Formula & Space group & Case & Theory & Remark & Result & experiment \\
\hline
ScMoN3 & Ama2 & - & PET-MAD-S 1.6 (machine-learned potential) & - & lowest zone-centre optic mode frequency (negative when imaginary) 103.1 cm⁻¹; average lattice thermal conductivity at room temperature 7.543 W/mK; mean κ$_{lat}$ of the monoisotopic crystal at room temperature 7.607 W/mK & - \\
InLuP$_2$O$_8$ & I$\bar{4}$m2 & - & r2SCAN meta-GGA & - & E$_f$ -2.79 eV atom⁻¹ & - \\
K$_2$CsAsO$_4$ & I$\bar{4}$2m & P = 5 GPa & r2SCAN meta-GGA & - & lowest zone-centre optic mode frequency (negative when imaginary) 53.37 cm⁻¹; mean high-frequency relative permittivity 2.676; mean long-wavelength refractive index 1.636; n$_e$ − n$_o$ -0.002 & - \\
Ga$_2$ZnGeO$_6$ & P$\bar{3}$m1 & - & PBEsol+U+D3(BJ) & - & volume 10.9 Å³/atom & - \\
ReLi$_2$Br$_2$Cl$_4$ & P$\bar{1}$ & - & PBEsol+SOC & not the ground state; doubtful & conduction-band effective mass 2.12 m_0 & - \\
V$_2$CuO$_6$ & P$\bar{1}$ & - & HSE06 hybrid DFT & - & calculated band gap E$_g$ 3.53 eV & - \\
Ba2CeRuO6 & Fm-3m & - & DFT (PBEsol) & - & net magnetization 0.20 μB/atom & - \\
beta-Lu$_2$Si$_2$O$_7$ & - & - & MACE-MPA-0 (machine-learned potential) & - & volume 12.7 Å³/atom & volume 12.51 Å³/atom (293 K, diffraction) \\
Th$_2$HfO$_3$I$_6$ & Cm & - & HSE06+D3(BJ) & - & directionally averaged hole effective mass (harmonic mean) 0.425 m_0; Hill-averaged shear modulus G$_H$ 24.02 GPa; Hill Young's modulus E$_H$ 62.33 GPa; maximum zone-centre vibrational frequency of the computational cell 507.9 cm⁻¹; E$_{mix}$ (ref. ThOI$_2$ and HfOI$_2$, both R3m) 14.79 meV/atom; ν$_H$ 0.298 & - \\
NbHf$_2$TiC$_2$ & Pm & - & MACE-MPA-0 (machine-learned potential) & - & Hill-averaged shear modulus G$_H$ 64.14 GPa; Hill Young's modulus E$_H$ 169.3 GPa; ν$_H$ 0.320; isotropic aggregate V$_P$ 5.023 km/s; S-wave velocity of the polycrystalline material 2.586 km/s; elastic Debye temperature θ$_D$ 349.2 K & - \\
Pt5In & P-62m & +1.6% biaxial strain in the (0001) plane, other dimensions held & HSE06 hybrid DFT & without LO-TO splitting & highest-frequency Γ mode without LO–TO splitting 162 cm⁻¹ & - \\
SnRhScMg & F$\bar{4}$3m & - & AM05 & - & DOS near E$_F$ (about ±0.2 eV) 0.534 states/eV per atom & - \\